Computed values

W5Ni4Sb4 (space group I4/m, #87) was studied in DFT-PBE, where its cell volume per atom equals 16.7 Å^3/atom.

CsRbF2 (space group P4/mmm, #123) was studied in DFT-PBE, where its cell volume per atom equals 26.3 Å^3/atom.

Within DFT-PBE, K2TaNbO6 (space group R3m, #160) is found to have a cell volume per atom of 13.2 Å^3/atom.

Within PBE+D3(BJ), NaKHgTe2 (space group P-4m2, #115) is found to have a cell volume per atom of 36.5 Å^3/atom.

SnGe4Si (space group C2) was studied in optB88-vdW, where its cell volume per atom equals 23.4 Å^3/atom.

elemental barium (space group Fm-3m, #225) was studied in DFT-PBE, where its cell volume per atom equals 64.3 Å^3/atom. Experimentally, Ba (Im-3m) has a volume of 63.44 Å³/atom (300 K, diffraction).

SnWO5 (space group Pmc21) (+1.6% biaxial strain in the (100) plane) was studied in DFT-PBE, where its cell volume per atom equals 18.7 Å^3/atom.

Within MACE-MPA-0 (machine-learned potential), TiZr2O6 (space group Immm, #71) is found to have a cell volume per atom of 10.8 Å^3/atom.

orthorhombic lanthanum yttriate was studied in DFT-PBE, where its cell volume per atom equals 15.5 Å^3/atom.

Within DFT-PBEsol, dhcp aluminium (space group P63/mmc, #194) (started as P63/mmc) is found to have a cell volume per atom of 16.2 Å^3/atom. Experiment gives Al (Fm-3m) a volume of 16.60 Å³/atom (diffraction).

PbNbVO6 (space group R3, #146) was studied in PBE+U, where its cell volume per atom equals 13.8 Å^3/atom.

yttrium orthotantalate (space group P-4m2, #115) was studied in SevenNet-l3i5+D3(BJ) (machine-learned potential), where its cell volume per atom equals 11.3 Å^3/atom. Experiment gives YTaO4 (P2/c) a volume of 12.21 Å³/atom (diffraction).